DFT results

| Crystal | Symmetry | Case | Theory | Result | measured |
|---|---|---|---|---|---|
| MgLaRhGe2 | I-4m2, No. 119 | (100) surface, 10.4 Å slab | HSEsol | mean density of states in a window of roughly ±0.2 eV centred on EF 0.451 states/eV per atom | - |
| RbAg3Br6 | P1, No. 1 | Cl replacing Br (site 2 of 6), Cl doping level: 5.56% | r²SCAN | calculated largest spacing between adjacent energy levels near the Fermi level 2.272 eV; calculated occupied-unoccupied gap 0.000 eV | - |
| Ag9ZnAl2 | P4/mmm | Pt substituting for Ag (site 3 of 4), 1 in 18 | r²SCAN | mean density of states in a window of roughly ±0.4 eV centred on EF 0.293 states/eV per atom | - |
| K2CdCl4 | C2/m | (100) surface, 17.2 Å film | HSE06 | IP 6.97 eV | - |
| RuAl2 | I4/mmm, No. 139 | (101) surface, 5.9 Å slab | HSE06 | calculated band-gap energy 0.00 eV | bulk RuAl2 (Fddd): band gap 0.3 eV (polycrystal, 95% dense, Arrhenius fit of resistivity above 500 K) |
| Ba3Hf3As2P4 | P-1, No. 2 | - | PET-OMat-S (machine-learned potential) | compression modulus 69 GPa | - |
| HfNbV2C4 | R3m | Mn substituting for V (site 1 of 4), 25% Mn | PBEsol | mean density of states in a window of roughly ±0.4 eV centred on EF 0.390 states/eV per atom; spin polarisation in the vicinity of the Fermi level -5.79 %; maximum spin magnetic moment on a single atom 1.901 μ_B | - |
| LiO | Pnma, No. 62 | (001) surface, 12.3 Å slab | r²SCAN+rVV10 | CBM depth below vacuum 2.06 eV | - |